Calculated properties

1. MnCoPt3Pd3 (space group P-4m2, no. 115): PW91 net magnetic moment μ 0.93 μ_B/atom
2. CrS (space group P6_3/mmc, no. 194): HSE06 hybrid DFT (remark: not the ground state) net magnetic moment μ 1.62 μ_B/atom
3. KEuHfNbO6 (space group P4/nmm): HSEsol net magnetic moment μ 0.70 μ_B/atom
4. Y2NiAlO6 (space group R-3), +1% biaxial strain in the (0001) plane: DFT (PBEsol) net magnetic moment μ 0.10 μ_B/atom
5. Fe3PtB2 (space group Fmm2): DFT (PBE) net magnetic moment μ 1.06 μ_B/atom
6. ordered VS0.5Se1.5, freestanding sheet, in the unit cell of W2SSe3: DFT (PBEsol) net magnetic moment μ 0.30 μ_B/atom
7. SrMnO3 (space group P6_3/mmc, no. 194), FM ordering: r2SCAN meta-GGA net magnetic moment μ 0.60 μ_B/atom
8. Er (space group Fm-3m), -1.6% uniaxial strain along [001]: DFT (PBEsol) net magnetic moment μ 2.19 μ_B/atom [experiment: unstrained Er (phase not stated): saturation moment per atom = 9.1 μB (at ~0 K, easy axis 30° to c)]
9. TiMoN2 (space group P3m1, no. 156), -3% biaxial strain parallel to (0001), zero out-of-plane strain: DFT (PBE) net magnetic moment μ 0.03 μ_B/atom
10. SnReS4 (space group P3m1, no. 156): DFT-LDA net magnetic moment μ 0.13 μ_B/atom
11. PdNi2 (space group Immm, no. 71), opposite spins on successive (110) layers: DFT (PBEsol) net magnetic moment μ 0.00 μ_B/atom
12. NaCr3Fe2O8 (space group R-3m, no. 166): PBE+U net magnetic moment μ 0.07 μ_B/atom
13. Ni3TeO6 (space group R3, no. 146): mBJ net magnetic moment μ 0.20 μ_B/atom
14. ZrMnAuIn (space group P4mm, no. 99): DFT (PBEsol) net magnetic moment μ 0.72 μ_B/atom
15. rock-salt EuS: DFT (PBEsol) net magnetic moment μ 3.47 μ_B/atom [experiment: saturation moment per atom = 3.45 μB (extrapolated to 0 K)]
16. bcc Ni: AM05 net magnetic moment μ 0.57 μ_B/atom [experiment: Ni (bcc, Im-3m): saturation moment per atom = 0.52 μB (film under 3.5 nm thick on GaAs(001))]
17. Ce2TaPO8 (space group Cm, no. 8): HSE06+D3(BJ) net magnetic moment μ 0.17 μ_B/atom
18. PrHg2 (space group P6/mmm, no. 191): SCAN (remark: not the ground state; doubtful: it relaxed to a cell whose proportions differ from the given one's by over 8%) net magnetic moment μ 0.84 μ_B/atom
19. CrNbCSi (space group R3m, no. 160), -2.4% biaxial strain parallel to (0001): r2SCAN meta-GGA net magnetic moment μ 0.50 μ_B/atom
20. V2S3Te (space group P3m1): r2SCAN meta-GGA net magnetic moment μ 0.31 μ_B/atom
21. RhCo4Ni (space group P3m1, no. 156), under 4 GPa pressure: DFT (PBE) net magnetic moment μ 1.29 μ_B/atom
22. Ba3SrRu2O9 (space group P-3m1, no. 164): DFT (PBEsol) (remark: doubtful) net magnetic moment μ 0.05 μ_B/atom
23. Heusler MnFe2Si: SCAN net magnetic moment μ 0.75 μ_B/atom [experiment: saturation moment per atom = 0.4625 μB (2 K, spontaneous magnetization)]
24. lepidocrocite (HFeO2) (space group Cmcm), at 2.5 GPa: DFT (PBEsol) (remark: not the ground state) net magnetic moment μ 0.25 μ_B/atom
25. Mn2PCl (space group R3m): DFT (PBE) net magnetic moment μ 0.00 μ_B/atom
26. WVO4 (space group Cmmm, no. 65), FM ordering: DFT (PBE) net magnetic moment μ 0.35 μ_B/atom
27. ordered W0.5Mo0.5Co3 (space group P-6m2, no. 187), +1% biaxial strain parallel to (0001): DFT-LDA net magnetic moment μ 0.10 μ_B/atom
28. Mn3Co3Sn2 (space group Amm2, no. 38), -3% biaxial strain parallel to (001): DFT-LDA net magnetic moment μ 1.06 μ_B/atom
29. TiCoAl2 (space group I4/mmm, no. 139): WC net magnetic moment μ 0.33 μ_B/atom
30. Eu2Ag8As (space group Amm2, no. 38): PBE+U net magnetic moment μ 1.29 μ_B/atom
31. Ba2CaMn3O6 (space group Fmmm, no. 69): PBE+U net magnetic moment μ 0.00 μ_B/atom
32. CoVO2F2 (space group Ama2, no. 40): PBE+U net magnetic moment μ 0.33 μ_B/atom